monoclinic Cu2Rh3IrSc6 (Cm, #8); r²SCAN; volume per atom 16.8 A^3/atom
tetragonal AlAgRuTi (I-4m2, #119); PET-OMAD-S (machine-learned potential); volume per atom 14.8 A^3/atom
orthorhombic Bi2CoSc3Zr2Hf (Amm2, #38); GGA-PBEsol; volume per atom 21.3 A^3/atom
hexagonal GaPtZr (P-62m, #189); GGA-PBEsol; volume per atom 17.2 A^3/atom
FeSeO (P21/c); GGA-PBEsol; volume per atom 11.6 A^3/atom
monoclinic Ga5W4Ta2B3 (C2, #5); r²SCAN; volume per atom 13.9 A^3/atom
tetragonal AuK5O2Te (P4/mmm, #123); PBEsol+D3(BJ); volume per atom 27.7 A^3/atom
monoclinic Sn3NiIr7Ge (Cm, #8); r²SCAN; volume per atom 15.4 A^3/atom
NbAu2 (Cmcm); PET-MAD-S 1.6 (machine-learned potential); volume per atom 17.4 A^3/atom [observed: NbAu2 (P6/mmm): volume 16.69 Å³/atom (diffraction)]
orthorhombic Al2Pd5Mg (Fmmm, #69); r²SCAN; volume per atom 14.7 A^3/atom
monoclinic W2Te3S (Cm, #8); rVV10; volume per atom 24.8 A^3/atom
Tl3ClBr2 (P-3m1); HSE; volume per atom 37.2 A^3/atom
Li2Pb2S3 (C2/m); DFT-LDA (remark: doubtful: it relaxed to a cell whose proportions differ from the given one's by over 8%); volume per atom 21.1 A^3/atom
monoclinic Zn2CaRb2Se3S (Cm, #8); DFT-LDA; volume per atom 25.4 A^3/atom
orthorhombic lead sesquioxide (Pb2O3) (Pnma, #62); HSE; volume per atom 14.8 A^3/atom [observed: Pb2O3 (P21/c): volume 15.28 Å³/atom (diffraction)]
Zr8Pt2In3Ga3 (I4/mmm); r²SCAN; volume per atom 19.8 A^3/atom
cubic RhRuHf2 (Fm-3m, #225); r²SCAN; volume per atom 17.0 A^3/atom
gallium-III (I4/mmm, #139); HSE; volume per atom 18.5 A^3/atom [observed: Ga (Cmcm): volume 18.68 Å³/atom (257 K, diffraction)]
monoclinic In5Se (Cm, #8); MACE-MPA-0 (machine-learned potential); volume per atom 28.2 A^3/atom
CaCo4Sn6 (I-42m); r²SCAN+rVV10; volume per atom 18.6 A^3/atom
orthorhombic Ag2SrTeS (Cmcm, #63); r²SCAN; volume per atom 26.1 A^3/atom
WZ aluminum arsenide; r²SCAN; volume per atom 22.9 A^3/atom [observed: AlAs (F-43m): volume 22.67 Å³/atom (diffraction)]
hexagonal Sc2AsTe (P63/mmc, #194); PET-MAD-S 1.6 (machine-learned potential); volume per atom 22.9 A^3/atom
monoclinic Ni9Pd3Co2Mn (Cm, #8); PET-OMat-S (machine-learned potential); volume per atom 12.0 A^3/atom
Ca2Bi2O4IBr (Pm); GGA-PBEsol; volume per atom 20.3 A^3/atom
cabriite (SnCuPd2); r²SCAN; volume per atom 15.4 A^3/atom
monoclinic TiZr3Se12 (Cm, #8); HSE06+D3; volume per atom 23.6 A^3/atom
tetragonal Li2NaTeF (P4/mmm, #123); DFT-LDA; volume per atom 15.8 A^3/atom